With DFT-PBEsol, we obtain for B1 PbTe a mean atomic volume of 33 Å³ per atom. As measured, it has a volume of 33.60 Å³/atom (diffraction).
With DFT (LDA), we obtain for Zn3S2Te in P3m1, #156 (+2% biaxial strain in the (0001) plane) a mean atomic volume of 22 Å³ per atom.
With rev-vdW-DF2, we obtain for YCl in F-43m, #216 a mean atomic volume of 29 Å³ per atom.
With DFT-PBE, we obtain for Heusler Co2FeSi a mean atomic volume of 11 Å³ per atom.